Simulation summary

Calculations on BiGa2O6Sc in P-3, No. 147 with DD-RSH-CAM yield a calculated E_g^dir of 4.533 eV.

Calculations on RbK5As2 in P3m1 with r2SCAN0 yield a calculated E_g^dir of 1.523 eV.

With r2SCAN meta-GGA, we obtain for Al6AsN5 in R3, No. 146 ((0001) biaxial strain, ε_∥ = +1%, ε_⊥ = 0) a calculated E_g^dir of 2.603 eV.

With r2SCAN50, we obtain for SiC in P3m1 (+2% biaxial strain in the (11-20) plane) a calculated E_g^dir of 6.467 eV. In experiments on unstrained SiC (cubic, F-43m), the smallest direct gap is 6.0 eV (300 K).

Calculations on CuScTe2 in I-42d, No. 122 with HSE06 hybrid DFT yield a calculated E_g^dir of 2.007 eV.

With r2SCAN meta-GGA, we obtain for FeInO4 in I41md (on the lattice of FeAlO4) a calculated E_g^dir of 0.951 eV.

Calculations on AsB2Sb in Cm, No. 8 with HSE06 hybrid DFT yield a calculated E_g^dir of 1.298 eV and a hole conductivity effective mass (directional harmonic mean) of 0.283 m₀.

Calculations on tetragonal beta-bismuth trioxide (uniaxially strained by +1% along [110]) with WC yield a calculated E_g^dir of 1.757 eV. In the lab, unstrained Bi2O3 (β, tetragonal, P-421c) shows a band gap of 2.58 eV.

With HSE06+D3(BJ), we obtain for germanium monophosphide in Cmc21, No. 36 a calculated E_g^dir of 1.769 eV. In experiments on GeP (C2/m), the band gap is 0.9 eV.

Calculations on HfSe6Zr2 in P-31c, No. 163 (+2% (0001) biaxial strain) with HSE06+D3(BJ) yield a calculated E_g^dir of 1.739 eV.

Calculations on Al3N4Sc in R3m, No. 160 (-1.5% (11-20) biaxial strain) with HSE06 hybrid DFT yield a calculated E_g^dir of 4.453 eV, an E_strain of 6.649 meV atom⁻¹ and an average in-plane normal stress (+ tensile, − compressive) of -6.122 GPa.

With TASK, we obtain for Ge4S7Sb2 in R-3m, No. 166 (uniaxially strained by -3% along [1-100]) a calculated E_g^dir of 0.527 eV.

Calculations on zircon-type LuVO4 in I41/amd with LAK yield a calculated E_g^dir of 3.506 eV. When it is measured, the band gap is 3.87 eV (luminescence excitation spectra).

Calculations on AlPRb in C2/m, No. 12 (+1.6% strain along the [010] axis, no transverse cell relaxation) with DD-r2SCANH yield a calculated E_g^dir of 1.798 eV.

With r2SCAN meta-GGA, we obtain for In6GaN7 in R3 (remark: doubtful: the gap is so narrow that the bands may be crossed or inverted) a calculated E_g^dir of 0.095 eV.

With GW (G0W0 from PBEsol), we obtain for Ag6Si2O7 in P2/c a calculated E_g^dir of 1.403 eV.

With r2SCAN+D3(BJ), we obtain for C5H5NSe3 in P-1, No. 2 (cell parameters taken from C5H5NTe3) a calculated E_g^dir of 1.261 eV.

With HSE06 hybrid DFT, we obtain for Ga2AlB2P5 in R3m (-2% uniaxial strain along [0001]) a calculated E_g^dir of 1.566 eV.

With HSE06 hybrid DFT, we obtain for Ca2I6Sn in R-3m, No. 166 a calculated E_g^dir of 2.842 eV.

With HSE06+D3, we obtain for C8H7SbS2 in P21, No. 4 a calculated E_g^dir of 1.914 eV.

Calculations on LiNb2O12Sr4Ta in I4/mmm, No. 139 with DFT-LDA yield a calculated E_g^dir of 2.625 eV.

Calculations on AlAsGa3P2Sb in P1, No. 1 (pressurized to 2 GPa) with r2SCAN meta-GGA yield a calculated E_g^dir of 0.682 eV.

With HSE03, we obtain for Pb5S5SnTe in P3m1, No. 156 a calculated E_g^dir of 0.757 eV.

With GW (G0W0 from PBEsol), we obtain for C6H2Br2N2O in P212121 (at 4 GPa) a calculated E_g^dir of 3.521 eV.

Calculations on Al4AsGa2P5 in P3m1, No. 156 with HSE06 hybrid DFT yield a calculated E_g^dir of 2.545 eV.

Calculations on KRb3Li4Te4 in I4mm (-1.5% biaxial strain in the (001) plane) with HSE06 hybrid DFT yield a calculated E_g^dir of 3.140 eV, an E_strain of 1.639 meV atom⁻¹ and an average in-plane normal stress (+ tensile, − compressive) of -0.557 GPa.

With HSE06 hybrid DFT, we obtain for caesium dichlorobromide in P63/mmc, No. 194 (+3% (0001) biaxial strain) a calculated E_g^dir of 4.042 eV.

With PBE0, we obtain for Ge4SSe3 in Pm, No. 6 (+2% strain along the [010] axis, no transverse cell relaxation) a calculated E_g^dir of 2.488 eV.

With GW (G0W0 from r2SCAN), we obtain for sodium bisulfide in Pmc21, No. 26 a calculated E_g^dir of 5.823 eV.

Calculations on Ba2O5W in Pnma, No. 62 ([001], [100] shear strain component = +1.5%) with CAM-B3LYP yield a calculated E_g^dir of 7.540 eV. Measurements on unstrained Ba2O5W (Pnma) find a band gap of 3.9 eV (powder, UV-vis diffuse reflectance).

Calculations on C4HN5 in P21/c (at 6 GPa) with HSE06+D3(BJ) yield a calculated E_g^dir of 4.805 eV.

With TASK, we obtain for Ba2ScBiO6 in R-3 (on the lattice of Pb2ScBiO6) a calculated E_g^dir of 3.101 eV.